Calculated properties

TiV2CrN4 (R3m) was studied in DFT (PBEsol), where its cell volume per atom equals 8.6 Å3/atom. Within r2SCAN meta-GGA, LaZn4Ga2 (Cmmm) (at 10 GPa) is found to have a cell volume per atom of 16.3 Å3/atom. In the lab, unstrained C4H12Br6O4Ta2 (P-1) shows a volume of 14.38 Å³/atom (100 K, diffraction). C4H12Br6O4Ta2 (P-1) (-1.5% biaxial strain in the (001) plane) was studied in rVV10, where its cell volume per atom equals 14.3 Å3/atom. Within r2SCAN meta-GGA, ordered SnS0.25Se0.25Te0.5 (Cmmm, no. 65) (pressurized to 4 GPa) is found to have a cell volume per atom of 27.3 Å3/atom. Within r2SCAN meta-GGA, Ta2W2Co (I4/mmm) (remark: not the ground state) is found to have a cell volume per atom of 15.8 Å3/atom. Within r2SCAN meta-GGA, Sc4Co2NiZn intermetallic (R-3m, no. 166) (+1.5% uniaxial strain parallel to [1-100]) is found to have a cell volume per atom of 16.0 Å3/atom. Within PET-MAD-S 1.6+D3(BJ) (machine-learned potential), the niobium oxide Nb3O5 (P1, no. 1) is found to have a cell volume per atom of 11.8 Å3/atom. C4Cl6 (R-3m) (at 4.5 GPa) was studied in rVV10, where its cell volume per atom equals 17.7 Å3/atom. Within OFR2, UCuP2 (P4/nmm) is found to have a cell volume per atom of 16.5 Å3/atom. Y5OSe4 (I4/m, no. 87) was studied in MACE-MPA-0 (machine-learned potential), where its cell volume per atom equals 22.2 Å3/atom. When ZnS (R3m) is measured, the volume is 19.85 Å³/atom (15-layer polytype, diffraction). 15R-ZnS was studied in PET-OMat-S (machine-learned potential), where its cell volume per atom equals 20.2 Å3/atom. ordered MgHfPt2Sb0.5As1.5 (C2, no. 5) (-1.6% biaxial strain parallel to (001)) was studied in r2SCAN meta-GGA, where its cell volume per atom equals 19.3 Å3/atom. Within BEEF-vdW, Ta2MoOs intermetallic (Fm-3m, no. 225) (+4.5% biaxial strain parallel to (111)) is found to have a cell volume per atom of 17.4 Å3/atom. When BaYAgSe3 (Cmcm) is measured, the volume is 26.36 Å³/atom (diffraction). the barium yttrium silver selenide BaYAgSe3 (Cmcm, no. 63) was studied in DFT (PBEsol), where its cell volume per atom equals 26.0 Å3/atom. Within r2SCAN meta-GGA, PdAl2 intermetallic (Fm-3m, no. 225) is found to have a cell volume per atom of 17.1 Å3/atom. Within DFT (PBEsol), Ga2Al4P5As (P3m1, no. 156) is found to have a cell volume per atom of 20.7 Å3/atom. TiNbInC (P-3m1) was studied in r²SCAN+SOC, where its cell volume per atom equals 15.4 Å3/atom. Within DFT-LDA, the lithium copper fluoride LiCu2F4 (Fd-3m, no. 227) is found to have a cell volume per atom of 10.8 Å3/atom. As measured, unstrained NaZnSb (P4/nmm) has a volume of 24.61 Å³/atom (diffraction). the sodium zinc antimonide NaZnSb (P4/nmm, no. 129) (+1.5% biaxial strain parallel to (001)) was studied in r2SCAN meta-GGA, where its cell volume per atom equals 24.7 Å3/atom. Measurements on unstrained AgGaO2 (Pna21) find a volume of 13.59 Å³/atom (293 K, diffraction). alpha-AgGaO2 (R-3m) (+1.6% uniaxial strain along [0001]) was studied in DFT-LDA, where its cell volume per atom equals 11.6 Å3/atom. TaW2Ga (Ama2) was studied in N12, where its cell volume per atom equals 15.7 Å3/atom. the yttrium indium chloride YInCl6 (C2/c, no. 15) was studied in r²SCAN+rVV10, where its cell volume per atom equals 28.0 Å3/atom. C12H12Cl4N2Ni (P-1, no. 2) was studied in rVV10, where its cell volume per atom equals 11.2 Å3/atom. Within r²SCAN+rVV10, C14H24Sn2 (C2/m, no. 12) is found to have a cell volume per atom of 10.5 Å3/atom. Within DFT (PBEsol), Fe2Co3Cu3 (P-4m2) (-1% uniaxial strain along [110]) is found to have a cell volume per atom of 10.9 Å3/atom. the magnesium zinc oxide Mg4Zn3O7 (R-3m, no. 166) (ordered R-3m structure with 29% unlike-atom pairs) was studied in rigid-ion Morse (force field), where its cell volume per atom equals 9.3 Å3/atom. Within r2SCAN meta-GGA, CuLaPd intermetallic (P-62m, no. 189) is found to have a cell volume per atom of 20.9 Å3/atom. Measurements on CrN (Fm-3m) find a volume of 8.92 Å³/atom (diffraction). the chromium nitride CrN (P63mc, no. 186) was studied in r2SCAN meta-GGA, where its cell volume per atom equals 8.1 Å3/atom. Within DFT (PBEsol), the lithium manganese nitride LiMnN (Pmn21, no. 31) is found to have a cell volume per atom of 9.4 Å3/atom. the gold aluminum titanium oxide AuAlTi2O6 (P4/mmm, no. 123) (pressurized to 9 GPa) was studied in MACE-MPA-0 (machine-learned potential), where its cell volume per atom equals 10.5 Å3/atom. Within DFT (PBEsol), the titanium niobium ruthenium nitride Ti2NbRuN4 (P-6m2, no. 187) is found to have a cell volume per atom of 9.9 Å3/atom. Within HISS, the calcium magnesium carbide Ca3MgC6 (Pm, no. 6) is found to have a cell volume per atom of 15.8 Å3/atom.